{"formula": "InAl3O6", "sg": "Cm", "xc": "SevenNet-0 (machine-learned potential)", "bulk modulus [GPa]": 154}
{"formula": "hexagonal VSi2", "experiment": "bulk modulus = 167.2 GPa (single crystal, Hill average of measured single-crystal elastic constants)", "xc": "DFT (LDA)", "bulk modulus [GPa]": 193}